{"compound": "Ba2CuAlS4", "space_group": "Fddd", "method": "PBE", "net magnetic moment μ [μ_B/atom]": 0.0}
{"compound": "Ba2NiC2Te", "space_group": "P2/c", "method": "r²SCAN+rVV10", "incompressibility [GPa]": 48}
{"compound": "Tl2S", "space_group": "P-3m1", "method": "vdW-DF-cx", "calculated bandgap [eV]": 0.0, "measured": "Tl2S (R-3): band gap = 1.2 eV"}
{"compound": "RbCu2VS4", "space_group": "Ama2", "method": "r²SCAN", "calculated smallest direct band-gap energy E_g,dir [eV]": 1.40, "measured": "band gap = 1.45 eV (optical measurement)"}